YbAgSi (P-62m): theory against experiment

Volume. Calculations give 19.78 Å³/atom with DFT (r2SCAN). In the lab it is 19.04 Å³/atom (diffraction).